Simulation summary

[PBEsol+D3(BJ)] Sn2SiGeS4Se4 in C2, No. 5 (remark: doubtful: it includes the strain energy of another functional's geometry): energy of formation = -0.39 eV/atom
[PBE+D3] Ga2InP2As in P3m1, No. 156 (remark: doubtful: it includes the strain energy of another functional's geometry): energy of formation = -0.56 eV/atom
[PBEsol] Ti4Zr4N5 in P-4m2, No. 115: energy of formation = -1.50 eV/atom
[rev-vdW-DF2] FeCuCl4 in C2/m, No. 12, free-standing 2D crystal, 1 layer: energy of formation = -0.73 eV/atom
[r2SCAN] rutile MoO2 in P42/mnm, No. 136 (remark: doubtful: it includes the strain energy of another functional's geometry): energy of formation = -2.06 eV/atom; vs experimental value: formation enthalpy = -130 kcal/mol, or -1.879 eV/atom (tetragonal, TiO2 type, 298 K)
[MS2] V2CoNiSi8 in C2/m (remark: doubtful: it includes the strain energy of another functional's geometry): energy of formation = -0.09 eV/atom
[LDA] AlScBiLaO6 in R3, No. 146: energy of formation = -3.23 eV/atom
[PBEsol] PdPtGeSi in Pmn21, No. 31: energy of formation = -0.61 eV/atom
[MACE-MPA-0+D3(BJ) (machine-learned potential)] W3S4Se2 in Cm, No. 8, free-standing 2D crystal, 1 layer: energy of formation = -0.72 eV/atom
[PBEsol] TiO2 in P6222, No. 180: energy of formation = -2.98 eV/atom; vs experimental value: TiO2 (tetragonal (γ)): formation enthalpy = -944 kJ/mol (298 K)
[LDA] Sn2GeCSi4O16 in C2, No. 5 (remark: doubtful: it includes the strain energy of another functional's geometry): energy of formation = -2.30 eV/atom
[MACE-MPA-0 (machine-learned potential)] Al2Ga2SiO8 in C2/m, No. 12: energy of formation = -2.63 eV/atom
[PBE] D019 MoRh3 in P63/mmc: energy of formation = -0.26 eV/atom
[PBEsol] ZrHfO2STe in P21, No. 4 (remark: doubtful: it includes the strain energy of another functional's geometry): energy of formation = -2.29 eV/atom
[PBEsol] NbLiO3 in C2/c, No. 15: energy of formation = -2.59 eV/atom; vs experimental value: NbLiO3 (rhombohedral, R3c): formation enthalpy = -1342 kJ/mol, or -2.782 eV/atom (powder, 298 K, oxide melt solution calorimetry with thermochemical cycle)
[SCAN] Al2GaPAs2 in P3m1, No. 156 (remark: doubtful: it includes the strain energy of another functional's geometry): energy of formation = -0.57 eV/atom